According to GGA-PBEsol, Cd6S3Se2Te [Cm] (+0.8% uniaxial strain along [010]) has a volume of 27.4 Å³/atom.
At the BLYP level, tetragonal HfO₂ shows a volume of 11.8 Å³/atom. As measured, HfO2 (P21/c) has a volume of 11.53 Å³/atom (diffraction).
According to GGA-PBE, tetragonal Mn₃Ni₃Cd₂C₂ [P4mm] has a volume of 12.0 Å³/atom.
According to GGA-PBEsol, LiNbS3 [R-3] (-1.5% uniaxial strain along [1-100]) has a volume of 18.8 Å³/atom.
According to GGA-PBEsol, hexagonal Ti₃V₃GeSi₂ [P6̄] has a volume of 14.3 Å³/atom.
At the PET-OMat-S (machine-learned potential) level, orthorhombic TiNbRu₄PtAl₃ [Amm2] shows a volume of 14.6 Å³/atom.
According to MACE-MPA-0 (machine-learned potential), CoSb3 [Im-3] (+0.5% uniaxial strain along [111]) has a volume of 23.8 Å³/atom. When unstrained CoSb3 (Im-3) is measured, the volume is 23.05 Å³/atom (diffraction).
According to GGA-PBEsol, orthorhombic Na₂Si₂Se₅ [Cmcm] has a volume of 26.3 Å³/atom.
According to PBE+U, Sr3Nb2VO9 [P-3m1] has a volume of 13.5 Å³/atom.
According to GGA-PBEsol, orthorhombic W₂IrPt [Pmm2] (biaxial ε_∥ = -0.75%, (100) plane) has a volume of 14.7 Å³/atom.
According to MACE-MPA-0 (machine-learned potential), orthorhombic NiCu₄Al₇ [Pmmm] has a volume of 15.8 Å³/atom.
At the GGA-PBEsol level, B2 NiAl (biaxial ε_∥ = -0.8%, (110) plane) shows a volume of 11.6 Å³/atom. In the lab, unstrained NiAl (Pm-3m) shows a volume of 11.96 Å³/atom (diffraction).
According to GGA-PBE, Cd2SSe [P3m1] (+3% uniaxial strain along [0001]) has a volume of 28.3 Å³/atom.
At the GGA-PBE level, Ag2PdH4 [I4/mmm] shows a volume of 10.9 Å³/atom.
At the GGA-PBEsol level, monoclinic ordered Sn₀.₂₅Si₀.₇₅O₂ [C2/m] (biaxial ε_∥ = +2%, (010) plane) shows a volume of 9.1 Å³/atom.
At the RPBE level, zinc-blende Sn₀.₅Ge₀.₅ (biaxial ε_∥ = +1.5%, (001) plane) shows a volume of 31.6 Å³/atom.